Calculated properties

Hg3S2Se (P3m1), at 3 GPa
functional: vdW-DF
cell volume per atom: 27.2 Å3/atom

GeSiO4 (Cmmm), +1% uniaxial strain along [010]
functional: GGA-PBEsol
cell volume per atom: 8.7 Å3/atom

rutile iron difluoride
functional: LDA+U
cell volume per atom: 11.6 Å3/atom
measured: volume = 12.17 Å³/atom (diffraction)

MnFe2Ni (Pmmm)
functional: MEAM (force field)
cell volume per atom: 11.8 Å3/atom

ScInSe2Te (R3m)
functional: PBE+D3(BJ)
cell volume per atom: 25.8 Å3/atom

PtNi7Si8 (Cm)
functional: GFN1-xTB (tight binding)
remark: doubtful: it relaxed to a cell whose proportions differ from the given one's by over 8%
cell volume per atom: 14.2 Å3/atom

normal spinel dizinc stannate
functional: SevenNet-l3i5 (machine-learned potential)
cell volume per atom: 12.1 Å3/atom

NdPtSn (P-62m)
functional: PET-OMat-S (machine-learned potential)
cell volume per atom: 23.3 Å3/atom

alpha-GeTe (R3m)
functional: WC
cell volume per atom: 27.0 Å3/atom
measured: GeTe (Fm-3m): volume = 27.27 Å³/atom (diffraction)

BST 50/50 (Amm2), +2.4% biaxial strain in the (001) plane
functional: GGA-PBEsol
cell volume per atom: 12.7 Å3/atom

Ba2PbTi3O9 (Cmm2)
functional: MACE-MPA-0 (machine-learned potential)
cell volume per atom: 13.6 Å3/atom

Sb4As3I3 (C2/m), +2% biaxial strain in the (001) plane
functional: PBE+D3(BJ)
cell volume per atom: 30.1 Å3/atom

Cd2Sn2S3Se (Cm), at 6 GPa
functional: MACE-MPA-0 (machine-learned potential)
cell volume per atom: 21.8 Å3/atom

RhCuAl2 (P4mm)
functional: GGA-PBE
cell volume per atom: 14.0 Å3/atom

MgCdS2 (P3m1), +4.5% uniaxial strain along [11-20]
functional: PBE+D4
cell volume per atom: 23.9 Å3/atom

Mg2AsI (R3m), -3% uniaxial strain along [11-20]
functional: MACE-MPA-0 (machine-learned potential)
cell volume per atom: 31.9 Å3/atom

PbGe7 (P3m1)
functional: SCAN
cell volume per atom: 25.0 Å3/atom

Ni7AuIn4 (P-6m2), at 12 GPa
functional: MACE-MPA-0 (machine-learned potential)
cell volume per atom: 13.8 Å3/atom

cadmium(II) telluride
functional: GGA-PBEsol
cell volume per atom: 34.2 Å3/atom
measured: volume = 34.01 Å³/atom (diffraction)

carborundum (Cm)
functional: PET-OMat-S (machine-learned potential)
cell volume per atom: 10.7 Å3/atom
measured: SiC (51-layer polytype, R3m): volume = 10.34 Å³/atom (diffraction)

Nb2WMoSe8 (Pmm2), -0.5% biaxial strain in the (010) plane
functional: rev-vdW-DF2
cell volume per atom: 21.0 Å3/atom

SnSi9 (I-4)
functional: r²SCAN
cell volume per atom: 21.3 Å3/atom

MgAgAs-type ErNiSb
functional: GGA-PBEsol
cell volume per atom: 20.4 Å3/atom
measured: volume = 20.55 Å³/atom (diffraction)

WMoSi4 (P2), -1.6% biaxial strain in the (010) plane
functional: GGA-PBEsol
cell volume per atom: 13.0 Å3/atom